First-principles data

- SnZnS2 (space group R3m), at 1 GPa: HSE computed band gap 1.4 eV
- orthorhombic intermetallic Ca2MgCo2 (space group Immm): HSE computed band gap 0.0 eV
- rhombohedral Al4CdP4Se (space group R3m): M06-2X computed band gap 4.5 eV
- orthorhombic intermetallic TiAl2 (space group Cmmm), -3% equibiaxial strain in (100), other strain components zero: HSE computed band gap 0.0 eV
- orthorhombic B3PN2 (space group Cmcm): r2SCAN+rVV10 (remark: doubtful: the cells may differ in a second way, such as a distortion that only some of them made, so their differences needn't come from the stated change) computed band gap 1.1 eV
- rhombohedral MgAl2S4 (magnesium aluminum sulfide) (space group R-3m): r2SCAN+D3(BJ) computed band gap 2.5 eV; vs measured: MgAl2S4 (Pnma): optical gap 4.33 eV (at 13 K, by optical absorption, on a single crystal)
- tetragonal SrZn4Si3 (strontium zinc silicide) (space group P4/mmm), lattice fixed to that of CaZn4Si3: HSE computed band gap 0.0 eV
- Ca4AsSbO (space group I4mm), -0.8% biaxial strain in the (100) plane: v2-sregTM computed band gap 1.2 eV
- rhombohedral SnGeBi2Te5 (space group R3m), ε_[1-100] = +2.4%, uniaxial: r2SCAN+SOC computed band gap 0.0 eV
- triclinic AuAgSrBaO4 (space group P-1): GGA-PBEsol computed band gap 0.7 eV
- monoclinic BeMg3S4 (beryllium magnesium sulfide) (space group Cm): r2SCANh computed band gap 4.6 eV
- orthorhombic ordered Sr2Si0.5Ge0.5O4 (space group F222), under +1.5% shear between [100] and [001]: HSE computed band gap 5.3 eV
- tetragonal CuScS2 (copper scandium sulfide) (space group I-42d), lattice fixed to that of CuInS2: r²SCAN computed band gap 1.3 eV; vs measured: unstrained CuScS2 (P3m1): band gap 2.05 eV (powder, diffuse reflection spectroscopy)
- tetragonal ordered K2Sr2As0.5P0.5Bi (space group I4mm): optB88-vdW computed band gap 0.7 eV
- tetragonal intermetallic MnSn2 (space group P4/mmm): HSE (remark: not the ground state) computed band gap 0.0 eV
- monoclinic AgP2 (silver phosphide) (space group P21/c): DSH computed band gap 1.2 eV